## ZrNi2Sb (space group P63/mmc)
r2SCAN results
near-Fermi-level density of states (DOS, window half-width ≈ 0.2 eV): 0.699 states/eV per atom

## TeMoO6 (space group P4/mmm), on the lattice of WMoO6
PBEsol results
remark: doubtful
near-Fermi-level density of states (DOS, window half-width ≈ 0.2 eV): 0.135 states/eV per atom

## NbSnSe2Te2 (space group P2/m)
rSCAN results
near-Fermi-level density of states (DOS, window half-width ≈ 0.2 eV): 0.431 states/eV per atom

## BaNi2As2 (space group C2/m)
PBE results
near-Fermi-level density of states (DOS, window half-width ≈ 0.2 eV): 0.755 states/eV per atom

## WNbP2Cl2 (space group P-6m2)
r2SCAN results
near-Fermi-level density of states (DOS, window half-width ≈ 0.2 eV): 0.494 states/eV per atom

## LaSe (space group Fm-3m), on the lattice of LaS
LDA results
near-Fermi-level density of states (DOS, window half-width ≈ 0.2 eV): 0.503 states/eV per atom
Fermi velocity averaged over the Fermi surface: 7.845 10⁵ m/s
shear modulus (VRH average): 41.71 GPa
polycrystalline Young's modulus (Hill): 113.1 GPa
elastic constant C11: 332.6 GPa
elastic constant C12: 30.64 GPa

## TiNb3Li4 (space group Im-3m), -2% biaxial strain in the (111) plane
PBEsol results
near-Fermi-level density of states (DOS, window half-width ≈ 0.2 eV): 0.521 states/eV per atom
total energy per atom referenced to zero strain: 6.515 meV/atom
average in-plane stress (tensile positive): -3.501 GPa

## CoNi2Si6 (space group I4/mmm)
LDA (VWN) results
near-Fermi-level density of states (DOS, window half-width ≈ 0.2 eV): 0.155 states/eV per atom

## La2PdNiGa4 (space group Amm2), +0.5% uniaxial strain along [010]
revPBE results
near-Fermi-level density of states (DOS, window half-width ≈ 0.2 eV): 0.688 states/eV per atom
total energy per atom referenced to zero strain: 0.261 meV/atom
longitudinal stress in uniaxial tension (+) or compression (−): 0.582 GPa

## GeSn2C3 (space group P3m1), at 2 GPa
r2SCAN results
near-Fermi-level density of states (DOS, window half-width ≈ 0.2 eV): 0.241 states/eV per atom

## LaCrGe3 (space group P63/mmc)
r2SCAN results
near-Fermi-level density of states (DOS, window half-width ≈ 0.2 eV): 0.409 states/eV per atom
spin polarization P close to the Fermi level: -8.09 %
highest spin magnetic moment among all atomic sites: 1.931 μ_B
experiment: ordered moment = 1.25 μB (hexagonal BaNiO3-type, for Cr)

## Ti6IrAu (space group Pm-3)
PBEsol results
near-Fermi-level density of states (DOS, window half-width ≈ 0.2 eV): 1.226 states/eV per atom

## TiNbO4 (space group Cmmm)
LAK results
near-Fermi-level density of states (DOS, window half-width ≈ 0.2 eV): 0.561 states/eV per atom

## rock-salt LaTe (space group Fm-3m)
PBEsol results
near-Fermi-level density of states (DOS, window half-width ≈ 0.2 eV): 0.672 states/eV per atom
Fermi velocity averaged over the Fermi surface: 6.647 10⁵ m/s
shear modulus (VRH average): 23.51 GPa
polycrystalline Young's modulus (Hill): 62.67 GPa
elastic constant C11: 162.2 GPa
elastic constant C12: 12.57 GPa

## Ru2HgSi (space group P4/mmm), +2.4% uniaxial strain along [110], other dimensions held
LAK results
near-Fermi-level density of states (DOS, window half-width ≈ 0.2 eV): 0.977 states/eV per atom
Fermi velocity averaged over the Fermi surface: 3.319 10⁵ m/s

## NbCr2Si6 (space group C222)
AM05 results
near-Fermi-level density of states (DOS, window half-width ≈ 0.2 eV): 0.444 states/eV per atom

## Fe2CoPdNi4 (space group Pmmm), -2.25% uniaxial strain along [010], other dimensions held
PBEsol results
near-Fermi-level density of states (DOS, window half-width ≈ 0.2 eV): 0.690 states/eV per atom
spin polarization P close to the Fermi level: -57.38 %
highest spin magnetic moment among all atomic sites: 2.814 μ_B
total energy per atom referenced to zero strain: 5.962 meV/atom
longitudinal stress in uniaxial tension (+) or compression (−): -7.776 GPa

## ZrMoTe8 (space group P422)
r2SCAN results
near-Fermi-level density of states (DOS, window half-width ≈ 0.2 eV): 0.265 states/eV per atom

## Y2FeAlO6 (space group P4/mmm), at 12 GPa
PBE results
near-Fermi-level density of states (DOS, window half-width ≈ 0.2 eV): 0.273 states/eV per atom
spin polarization P close to the Fermi level: -59.17 %
highest spin magnetic moment among all atomic sites: 1.371 μ_B

## Pt2IrIn (space group P4/mmm)
PBEsol results
near-Fermi-level density of states (DOS, window half-width ≈ 0.2 eV): 0.720 states/eV per atom
Fermi velocity averaged over the Fermi surface: 4.739 10⁵ m/s
shear modulus (VRH average): 95.83 GPa
polycrystalline Young's modulus (Hill): 254.5 GPa
elastic constant C11: 328.3 GPa
elastic constant C12: 218.4 GPa

## Ti2Mo2CN3 (space group Imm2)
PBE+D2 results
near-Fermi-level density of states (DOS, window half-width ≈ 0.2 eV): 0.358 states/eV per atom

## TiN
PBE results
near-Fermi-level density of states (DOS, window half-width ≈ 0.2 eV): 0.424 states/eV per atom
Fermi velocity averaged over the Fermi surface: 7.050 10⁵ m/s

## Ta2NbSi6 (space group C222), +1.6% biaxial strain in the (001) plane
PBEsol results
near-Fermi-level density of states (DOS, window half-width ≈ 0.2 eV): 0.355 states/eV per atom

## Zr5CN4 (space group C2/m), +1.6% biaxial strain in the (100) plane, other dimensions held
r2SCAN results
near-Fermi-level density of states (DOS, window half-width ≈ 0.2 eV): 0.297 states/eV per atom
total energy per atom referenced to zero strain: 11.28 meV/atom
average in-plane stress (tensile positive): 9.121 GPa

## CoPt2Ni (space group Pmmm), -4.5% biaxial strain in the (001) plane
AM05 results
near-Fermi-level density of states (DOS, window half-width ≈ 0.2 eV): 1.308 states/eV per atom
Fermi velocity averaged over the Fermi surface: 2.968 10⁵ m/s
spin polarization P close to the Fermi level: -31.17 %
highest spin magnetic moment among all atomic sites: 1.707 μ_B

## Sr2RuTiO6 (space group P4/mmm), +1.6% biaxial strain in the (001) plane
TPSS results
near-Fermi-level density of states (DOS, window half-width ≈ 0.2 eV): 0.351 states/eV per atom
spin polarization P close to the Fermi level: 16.60 %

## CaSnPb2 (space group P4/mmm)
PBEsol+D3(BJ) results
near-Fermi-level density of states (DOS, window half-width ≈ 0.2 eV): 0.375 states/eV per atom

## WAsBr (space group P-6m2)
rev-vdW-DF2 results
near-Fermi-level density of states (DOS, window half-width ≈ 0.2 eV): 0.762 states/eV per atom

## TiW3 (space group C2/m), +2% uniaxial strain along [010]
LDA results
near-Fermi-level density of states (DOS, window half-width ≈ 0.2 eV): 0.705 states/eV per atom

## TiCoCuNi (space group P4mm), on the lattice of TiCoCuAl
PBEsol results
near-Fermi-level density of states (DOS, window half-width ≈ 0.2 eV): 1.240 states/eV per atom
spin polarization P close to the Fermi level: -33.05 %
highest spin magnetic moment among all atomic sites: 1.001 μ_B
polarization-averaged intraband plasma energy: 3.879 eV
ωp (basal plane): 4.024 eV
Drude plasma frequency for light polarized along c: 3.572 eV

## NiAs-type TiAs
r2SCAN results
near-Fermi-level density of states (DOS, window half-width ≈ 0.2 eV): 0.755 states/eV per atom
Fermi velocity averaged over the Fermi surface: 3.153 10⁵ m/s

## WTe2, sheet, on the lattice of SnTe2
MS2 results
remark: doubtful: the average over energy may be far from the value at the Fermi level itself, and can even change the other way
near-Fermi-level density of states (DOS, window half-width ≈ 0.2 eV): 0.941 states/eV per atom